DFT results

CaHgAsCl (space group R-3m, No. 166) by DFT-LDA (remark: without LO-TO splitting) => top optical phonon 238 cm-1
NiVP<sub>2</sub> (space group P6<sub>3</sub>/mmc, No. 194) by GGA-PBEsol (remark: without LO-TO splitting) => top optical phonon 395 cm-1
CdZn5Se3Te3 (space group P3m1) by GGA-PBEsol (remark: without LO-TO splitting) => top optical phonon 230 cm-1
delafossite CuInO<sub>2</sub> (space group R-3m, No. 166), strained +3.6% in shear between [11-20] and [1-100] by DFT-LDA (remark: without LO-TO splitting) => top optical phonon 676 cm-1; vs measured: unstrained CuInO2 (3-layer polytype, R-3m): highest zone-centre phonon 678 cm⁻¹ (powder, Raman)
RuRh<sub>3</sub> (space group Pmmm, No. 47) by GGA-PBEsol (remark: without LO-TO splitting) => top optical phonon 236 cm-1
Hf<sub>3</sub>Pt<sub>3</sub>Ge<sub>2</sub>C (space group I-4m2, No. 119), in the unit cell of Ti<sub>3</sub>Pt<sub>3</sub>Ge<sub>2</sub>C by PET-OMAD-S (machine-learned potential) (remark: without LO-TO splitting) => top optical phonon 313 cm-1
Li<sub>6</sub>Au<sub>2</sub>IBr<sub>3</sub> (space group C2, No. 5) by r²SCAN (remark: without LO-TO splitting) => top optical phonon 350 cm-1
T′-La2CuO4 (space group I4/mmm) by CHGNet 0.3.0 (machine-learned potential) (remark: without LO-TO splitting) => top optical phonon 449 cm-1; vs measured: La2CuO4 (Cmce): highest zone-centre phonon 684 cm⁻¹ (10 K, infrared reflectance with Kramers-Kronig analysis)